We ran HSE06 on AlN [F-43m] and found that its calculated lowest direct bandgap is 5.55 eV. As measured, AlN (F-43m) has a smallest direct gap of 5.93 eV (film, spectroscopic ellipsometry).

We ran HSE06 on orthorhombic Bi2Au4O5 [Pnna, #52] and found that its calculated lowest direct bandgap is 2.00 eV.

We ran HSE06 on PuBr2Cl2 [Cmmm] and found that its calculated lowest direct bandgap is 2.38 eV and its calculated E_g^SOC is 2.05 eV.

We ran HSE06 on trigonal SrAlIO6 [P-31c, #163] and found that its calculated lowest direct bandgap is 5.06 eV.

We ran HSE06 on monoclinic Mg2ZnTe3 [Cc, #9] and found that its calculated lowest direct bandgap is 2.92 eV and its calculated E_g^SOC is 2.63 eV.

We ran HSE06 on Ge2TeSe [R-3m] and found that its calculated lowest direct bandgap is 0.48 eV.

When tetragonal PbSnO4 [I-4, #82] is calculated with HSE06, the calculated lowest direct bandgap is 2.63 eV.

We ran HSE06 on Ag2ZnGeTe4 [I-4] and found that its calculated lowest direct bandgap is 0.86 eV.

We ran r2SCAN on CdVO3 [Pnma] and found that its calculated lowest direct bandgap is 0.94 eV.

We ran HSE06 on tetragonal Li2BaSiTe4 [I-42m, #121] and found that its calculated lowest direct bandgap is 1.43 eV.

We ran HSE06 on CaIrO3-type alumina [Cmcm, #63] and found that its calculated lowest direct bandgap is 6.49 eV. When Al2O3 (hR10, R-3c) is measured, the band gap is 8.7 eV (ceramic, >99% purity).

We ran HSE06 on tetragonal LiSiBO4 [I-4, #82] and found that its calculated lowest direct bandgap is 9.18 eV.

We ran HSE06 on orthorhombic Li2CdGeS4 [Pmn21, #31] and found that its calculated lowest direct bandgap is 3.50 eV. Measurements on it find an optical gap of 3.1 eV (diffuse-reflectance spectroscopy).

We ran HSE06 on trigonal NaGeSbTe3 [P3m1, #156] and found that its calculated lowest direct bandgap is 1.36 eV.

When tetragonal lanthanum copper oxysulfide [P4/nmm, #129] is calculated with HSE06, the calculated lowest direct bandgap is 2.89 eV. As measured, LaCuOS (P4/nmm) has a band gap of 3.1 eV (ZrCuSiAs type, direct).

We ran HSE06 on cubic CaSnF6 [Fm-3m, #225] and found that its calculated lowest direct bandgap is 8.09 eV.

We ran HSE06 on rhombohedral In3VO6 [R-3, #148] and found that its calculated lowest direct bandgap is 1.76 eV, its density ρ is 6.62 g/cm3 and its formation energy with respect to competing phases is 27 meV/atom.

When monoclinic Cu2CdSiTe2S2 [C2, #5] is calculated with HSE06, the calculated lowest direct bandgap is 1.66 eV and the calculated E_g^SOC is 1.59 eV.

When K3Fe2Se4 [Pnma] is calculated with HSE06, the calculated lowest direct bandgap is 2.46 eV and the calculated E_g^SOC is 2.41 eV.

We ran HSE06 on tetragonal AgIn3Sb2Te2 [P-4m2, #115] and found that its calculated lowest direct bandgap is 0.44 eV.

We ran HSE06 on wurtzstannite copper cadmium germanium sulfide and found that its calculated lowest direct bandgap is 1.68 eV. Experiment gives it a band gap of 2.05 eV (orthorhombic wurtzite-like, quoted from earlier experiment).

When BaS2 [C2/c] is calculated with HSE06, the calculated lowest direct bandgap is 2.73 eV.

When AgFeF5 [C2/c] is calculated with HSE06, the calculated lowest direct bandgap is 3.01 eV.

When tetragonal LiPN2 [I-42d, #122] is calculated with r2SCANh, the calculated lowest direct bandgap is 6.01 eV, the density ρ is 2.97 g/cm3 and the formation energy with respect to competing phases is -215 meV/atom.

When Ca2NiWO6 [P21/c] is calculated with HSE06, the calculated lowest direct bandgap is 4.31 eV.

We ran r2SCAN+D4 on trigonal HfVI6 [P-31m, #162] and found that its calculated lowest direct bandgap is 1.50 eV.

When orthorhombic BiSb3Se6 [Pmc21, #26] is calculated with HSE06, the calculated lowest direct bandgap is 1.38 eV.

When tetragonal BeCdGe2As4 [I-4, #82] is calculated with r2SCANh, the calculated lowest direct bandgap is 1.23 eV, the density ρ is 5.28 g/cm3 and the formation energy with respect to competing phases is 40 meV/atom.

We ran HSE06 on tetragonal LiAgAl2Se4 [I-4, #82] and found that its calculated lowest direct bandgap is 3.18 eV.

We ran HSE06 on orthorhombic yttrium(III) telluride [Fddd, #70] and found that its calculated lowest direct bandgap is 1.29 eV and its calculated E_g^SOC is 0.96 eV.

When triclinic Li2SbSe3 [P-1, #2] is calculated with HSE06, the calculated lowest direct bandgap is 2.01 eV and the calculated E_g^SOC is 1.94 eV.

When orthorhombic SiNCl [Pca21, #29] is calculated with HSE06, the calculated lowest direct bandgap is 7.00 eV.